Calculated properties

Al3Ga2As3Sb2 (Imm2, orthorhombic) by DFT-LDA -> hole effective mass (harmonic mean over directions) 0.125 mₑ
AuW(110) (Pm-3m, cubic), 9.0-Å-thick slab by r2SCAN meta-GGA -> avg. NN distance rNN 2.735 angstrom, height difference between the highest and lowest nuclei in the film 7.670 angstrom, min. internuclear distance 2.717 angstrom
Ge4SSe3, Te_Se (site 1 of 2) in a sheet, dopant: Te, 16.7% by GGA-PBEsol -> calculated largest gap near EF 0.876 eV, calculated HOMO-LUMO energy gap ΔEHL 0.876 eV
ilmenite-type calcium stannate by LC-ωPBE -> calculated largest gap near EF 10.47 eV, calculated HOMO-LUMO energy gap ΔEHL 10.47 eV [expt.: band gap 4.4 eV (powder, optical absorption)]
Ba2SbSnP(010) (P21/m, monoclinic), 4.6-Å-thick slab by DFT-LDA (remark: doubtful: it includes the strain energy of another functional's geometry) -> surface energy σ 0.6 J m⁻²
Mg4ZrZn5 (P4/mmm), (110) surface, 9.1 Å film by PET-OMat-S (machine-learned potential) -> surface energy σ 0.8 J m⁻²
RuMoHf2 (P4/mmm, tetragonal), Au_Ru, 1/8 substitution by r2SCAN+rVV10 -> mean density of states in a window of roughly ±0.4 eV centred on EF 0.806 states/eV per atom
Hf6SiBi2 (P31m, trigonal), Vac_Bi (q = 0), relative to the pure elements, supercell of 27 atoms by LAK (remark: doubtful: it includes the strain energy of another functional's geometry) -> E_f 2.3 eV
ZnCa3N (Pm-3m, cubic), O_N, 1/8 substitution by HSE06 hybrid DFT (remark: doubtful) -> mean density of states in a window of roughly ±0.4 eV centred on EF 0.471 states/eV per atom
AgLaSrSe3 (Cmcm, orthorhombic) by revTPSS -> calculated largest gap near EF 1.655 eV, calculated HOMO-LUMO energy gap ΔEHL 1.655 eV
Ga3LaMg4 (P4/mmm, tetragonal) by r2SCAN+rVV10 -> mean density of states in a window of roughly ±0.4 eV centred on EF 0.320 states/eV per atom
CdZn7SeTe7 (P1) by r2SCAN meta-GGA -> a 4.309 angstrom, cell length b 8.319 angstrom, unit-cell parameter c 13.44 angstrom